fcc Cu by WC => density of states within about 0.2 eV of the Fermi energy 0.298 states/eV per atom, mean magnitude of the group velocity on the Fermi surface 10.89 10⁵ m/s
monoclinic ordered In0.75Al0.25As (space group Cm) by DFT (PBEsol) => ρ 5.215 g/cm^3, mean nearest-neighbour distance 2.545 Å, lattice constant a 15.66 Å, b lattice parameter 4.222 Å, cell length c 7.299 Å, β angle of the conventional unit cell 117.7 °
rhombohedral RuCoSi4 (space group R-3m), P = 1.5 GPa by DFT (PBEsol) => density of states within about 0.2 eV of the Fermi energy 0.355 states/eV per atom
monoclinic Cd4Zn4STe7 (space group Cm) by DFT (PBE) => formation energy per atom -0.46 eV atom⁻¹
trigonal TlGaPAs (space group P3m1) by PET-OMat-S (machine-learned potential) (remark: without LO-TO splitting) => highest-frequency Γ mode without LO–TO splitting 283 cm⁻¹
rhombohedral Mg2ZrGeO6 (space group R3) by PBE0@PBE => calculated min. direct gap 6.603 eV
monoclinic Fe3Ni4 (space group C2/m), ε_biax = -1% in the (100) plane by WC => calculated VBM–CBM gap 0.00 eV
orthorhombic Hf2Zr3Ti3Si8 (space group Pmm2), P = 6 GPa by optB88-vdW => density of states within about 0.4 eV of the Fermi energy 0.490 states/eV per atom
tetragonal Ge2CO2 (space group I-4m2) by DFT-LDA => calculated VBM–CBM gap 1.36 eV
monoclinic CoCu (space group C2/m), C2/m-type ordering by PET-OMat-S (machine-learned potential) => average volume per atom 11.3 A^3/atom
monoclinic ordered MoS0.25Se1.75 (space group Pm) by PBE+D3(BJ) => average volume per atom 19.4 A^3/atom
orthorhombic ordered Sn0.375Si0.625 (space group Cmm2), uniaxially strained by +1% along [100] by DFT-LDA => strain energy per atom 0.812 meV per atom, longitudinal stress in uniaxial tension (+) or compression (−) 1.088 GPa
orthorhombic Li2VSe2 (space group I222) by DFT (PBEsol) => formation energy per atom -0.80 eV atom⁻¹
farringtonite-type Co3P2O8 (space group P2_1/c) by PBE+U => maximum local spin moment 2.780 μB; vs measured: ordered moment 3.49 μB (single crystal, for Co, 4.2 K, single-crystal neutron diffraction)
orthorhombic ScInAlN3 (space group Imm2), uniaxially strained by +2.4% along [001] by SevenNet-l3i5+D3(BJ) (machine-learned potential) => strain energy per atom 5.430 meV per atom, longitudinal stress in uniaxial tension (+) or compression (−) 6.575 GPa
trigonal ordered Cs0.5Rb0.5Cl (space group P-3m1) by DFT (PBE) => min. optical phonon freq. at Γ (imag. as negative) 42.58 cm⁻¹
cubic Co2FeCd (space group Fm-3m), fixed Co2FeAl cell by DFT (PBE) => magnetization M 1.22 μB per atom
W4S7Se (space group P3m1), at 1 GPa by HSE06@PBE => calculated min. direct gap 1.944 eV
GaIn5N6 (space group P3m1), -2.4% uniaxial strain along [0001] by DFT (PBEsol) => strain energy per atom 5.290 meV per atom, longitudinal stress in uniaxial tension (+) or compression (−) -4.518 GPa
monoclinic CsLuS2O8 (space group C2/m), ε_biax = +1% in the (100) plane by PBE+D3(BJ) => strain energy per atom 0.621 meV per atom, average in-plane normal stress (+ tensile, − compressive) 0.490 GPa
monoclinic HfCl4 (space group P2/c), +2% axial strain along [100] at fixed cross-section by DFT-LDA => strain energy per atom 1.120 meV per atom, longitudinal stress in uniaxial tension (+) or compression (−) 0.717 GPa
AlN (space group F-43m), -1% biaxial strain in the (111) plane by PW91 => average volume per atom 10.5 A^3/atom; vs measured: unstrained AlN (P63mc): volume 10.43 Å³/atom (diffraction)
rhombohedral Mg2GeSiO6 (space group R3) by rigid-ion Morse (force field) => bulk modulus K 194 GPa
orthorhombic MgNi2P (space group Pnma), uniaxially strained by -0.5% along [001] by DFT (PBEsol) => density of states within about 0.4 eV of the Fermi energy 0.386 states/eV per atom, strain energy per atom 0.114 meV per atom, longitudinal stress in uniaxial tension (+) or compression (−) -0.673 GPa